DFT results

* tetragonal Fe4Co5Ni intermetallic (P4/mmm, tetragonal), ε_[100] = +3%, uniaxial: PET-OMat-S (machine-learned potential) energy relative to the unstrained structure 1.990 meV/atom, applied uniaxial stress (σ > 0 for tension) 1.901 GPa
* zinc-blende beryllium selenide (F-43m, cubic), ε_[110] = +2%, uniaxial: GFN1-xTB (tight binding) atomic volume 17.2 Å³/atom
* MnSnSe3 (R3), +2% uniaxial strain along [0001]: WC total magnetic moment per atom 0.70 μB per atom
* rhombohedral TiSiC2 (R3m, rhombohedral), (0001)-plane biaxial strain: -2%: DFT (r2SCAN) low-frequency dielectric constant 18.2
* tetragonal indium gallium aluminum arsenide (InGa2AlAs4) (P-4m2, tetragonal), uniaxially strained by -3.6% along [100], zero transverse strain: HSE06@PBE calculated direct gap E_g,dir 1.172 eV
* cubic sodium wolframate (Na2WO4) (Fd-3m, cubic): DFT (PBEsol) atomic volume 13.5 Å³/atom; vs observed: volume = 13.59 Å³/atom (298 K, diffraction)
* MgCoNbO4 (P4122): PBE+U total magnetic moment per atom 0.29 μB per atom
* tetragonal barium titanium tin oxide (Ba2TiSnO6) (P4/mmm, tetragonal), under an applied pressure of 8 GPa: DFT (PBEsol) atomic volume 12.7 Å³/atom